DFT results

VSn$_2$S$_2$Se$_4$ (space group C2/m, #12), constrained to the TaSn$_2$S$_2$Se$_4$ lattice; PBEsol+DMFT; calculated energy gap: 0.00 eV
tetragonal perovskite KMnF$_3$ (space group I4/mcm, #140), -3% axial strain in the [001] direction; r2SCAN meta-GGA (remark: not the ground state); calculated energy gap: 2.27 eV
monoclinic ordered Ac2Si0.5Ge0.5I2 (space group P2/m, No. 10), +2.4% biaxial strain in the (001) plane; rev-vdW-DF2; calculated energy gap: 0.48 eV
CaNiF$_6$ (space group R-3, #148), biaxially strained by +3.6% in the (11-20) plane, cell otherwise fixed; DFT-LDA; calculated energy gap: 1.53 eV
Zr3Zn4Si2 (space group P-62m); HSEsol+SOC; calculated energy gap: 0.00 eV
MnSe (space group P-3m1), -1% biaxial strain in the (0001) plane; LDA+U; calculated energy gap: 1.81 eV; vs expt.: unstrained MnSe (NaCl type, Fm-3m): band gap = 2.5 eV
Pt$_4$Ni$_3$Sn (space group I4/mmm, #139), non-spin-polarized; optPBE-vdW; calculated energy gap: 0.00 eV
Mo$_6$MnFeAl$_4$C$_4$ (space group Cm, #8), +1.6% axial strain in the [010] direction; DFT (PBEsol); calculated energy gap: 0.00 eV
Ca2Al3Ga5 (space group Pm); HSE06 hybrid DFT; calculated energy gap: 0.00 eV
SeBr$_3$ (space group Cm, #8), constrained to the TeBr$_3$ lattice; vdW-DF; calculated energy gap: 0.63 eV
VZnHgGa (space group Amm2, #38); HISS; calculated energy gap: 0.00 eV
ZrTiZnGa (space group I-4m2, #119); r2SCAN meta-GGA; calculated energy gap: 0.00 eV
TiSeS4 (space group P2/m); r2SCAN0; calculated energy gap: 1.60 eV
C$_3$H$_6$N$_{10}$Te$_3$ (space group P1, #1), at 2 GPa; HSE06+D3(BJ) (remark: doubtful); calculated energy gap: 0.41 eV
ZrCo2As2 (space group P-3m1), on the lattice of ZrCo2P2; HSE06 hybrid DFT; calculated energy gap: 0.00 eV
PbLa$_2$O$_4$ (space group Cmcm, #63); r2SCAN meta-GGA; calculated energy gap: 3.17 eV
Pb$_4$Ga$_4$GeS$_{12}$ (space group P-42$_1$c, #114), biaxially strained by +3.6% in the (001) plane, cell otherwise fixed; HSE06 hybrid DFT; calculated energy gap: 3.37 eV; vs expt.: unstrained Pb4Ga4GeS12 (P-421c): band gap = 2.35 eV (optical spectrum)
Na$_3$SbTe$_4$ (space group Cmmm, #65); HSE06 hybrid DFT; calculated energy gap: 0.00 eV
MoGe (space group Pnma, #62); HSE06 hybrid DFT; calculated energy gap: 0.00 eV
Li$_{14}$Mn$_2$O$_9$ (space group P-3, #147), (0001) plane strained biaxially by +2%; r2SCAN meta-GGA; calculated energy gap: 2.45 eV
ScOF (space group R-3m, #166); PBEsol+SOC; calculated energy gap: 4.40 eV
Pb8Te3SeH8 (space group C2/m); HSE06 hybrid DFT; calculated energy gap: 0.00 eV
LuCuHgAs2 (space group P3m1); r2SCAN meta-GGA (remark: doubtful: the gap is so narrow that the bands may be crossed or inverted); calculated energy gap: 0.05 eV
Sc$_5$Bi$_4$Te (space group Immm, #71), constrained to the Sc$_5$Bi$_4$Se lattice; GAM; calculated energy gap: 0.00 eV
Zr3AlO (space group Cmcm), +1.5% biaxial strain in the (001) plane; HSE12; calculated energy gap: 0.00 eV
Fe3Si (space group Fm-3m), +2.4% uniaxial strain along [001]; PBEsol+DMFT; calculated energy gap: 0.00 eV; vs expt.: unstrained Fe3Si (Fm-3m): band gap = 0 eV (metallic, no gap)
omega-phase Ti, +2.4% shear, axes [11-20] and [1-100]; HSEsol; calculated energy gap: 0.00 eV; vs expt.: unstrained Ti (hexagonal): band gap = 0 eV (a metal, no gap)
FeCo$_3$Pt (space group P2$_1$/m, #11), (001) plane strained biaxially by +0.75%; HISS; calculated energy gap: 0.00 eV
Fe$_7$Ni$_2$ (space group P-3m1, #164), (0001) plane strained biaxially by +3.6%; PBEsol+DMFT; calculated energy gap: 0.00 eV
Ca$_2$Ga$_2$O$_5$ (space group Ima2, #46), (001) plane strained biaxially by +1%; GW (G0W0@HSE06); calculated energy gap: 4.62 eV
MnTiCl$_6$ (space group R-3, #148), +1.12% shear, axes [11-20] and [0001]; DD-RSH-CAM; calculated energy gap: 3.75 eV
Heusler TiFe2Sn (space group Fm-3m); HSEsol; calculated energy gap: 1.51 eV